Calculated properties

crystal	symmetry	system	functional	calculated band gap [eV]	experiment
InGaP2	R-3m	-	PBE+D3(BJ)	0.00	InGaP2 (phase not stated): band gap 1.86 eV (lattice-matched to GaAs; varies with ordering)
β-MgCl2	P-3m1	2D form, layer number N = 1	PBE0@PBE	8.19	bulk MgCl2 (R-3m): band gap 9.2 eV
Ga2AlB3N6	Cm	-	HSE03	4.05	-
AlCsS2	C2/c	-	PBE0@PBE	5.24	-
Ga2S2Se	Cc	-	B3LYP	2.44	-
ordered Zr0.25Hf0.75O2	C2/m	-	DFT-HSE06	5.33	-
rock-salt LiCl	Fm-3m	-	DFT-HSE06	7.64	band gap 9.4 eV (rock salt, mostly low-temperature values)
ordered In0.5Al0.5Sb	I-42d	-	HSE06@PBE	1.21	-
SiC	P3m1	-	DFT-HSE06	1.47	SiC (phase not stated): band gap 3.0 eV (indirect)
ordered NbAs0.5P0.5	Cm	-	DFT (LDA)	0.00	-
(0001)-oriented Ti3Se4 surface	P63/m	7.1 Å thick film	DFT-PBE	0.00	bulk Ti3Se4 (C2/m): band gap 0 eV (metallic, no gap)
ordered In0.5Ga0.5Se	-	2D form	DFT-HSE06	2.56	-
Rb2SnF6	P-3m1	(10-10) surface, 10.7 Å film	PW91	4.87	-
GaAlN2	P3m1	(11-20) surface, 6.2 Å film	HSE06@PBE	3.61	-
CdBrCl	Pmm2	-	DFT-HSE06	3.42	-
ordered Al0.75Ga0.25N	Pm-3m	-	GW (G0W0@PBE)	3.34	Al0.75Ga0.25N (alloy, P63mc): band gap 5.2 eV (film, doped, 295 K, photoluminescence)
Zn2MgS2Se	P3m1	-	HSE06@PBE	2.65	-
L12 Ir3Zr	-	-	PW91	0.00	-
SnSiO4	Pc	(010) surface, 10.7 Å film	HSE06@PBE	4.51	-
rock-salt ZnO	Fm-3m	-	DFT-PBE	0.91	ZnO (P63mc): band gap 3.2 eV (bulk)
InGaO3	R-3	-	DFT-PBE	1.76	InGaO3 (β-Ga2O3 type, C2/m): band gap 3.3 eV (approximate)
ordered Mg0.5Zn0.5O	P3m1	-	RPBE	1.75	Mg0.5Zn0.5O (alloy): band gap 4.5 eV (film)
ordered AgCd0.5Hg0.5AsS3	P1	-	WC	1.30	-
HfSn	-	(11-20) film, about 8 Å thick, with Li for the outermost Hf	DFT (LDA)	0.00	-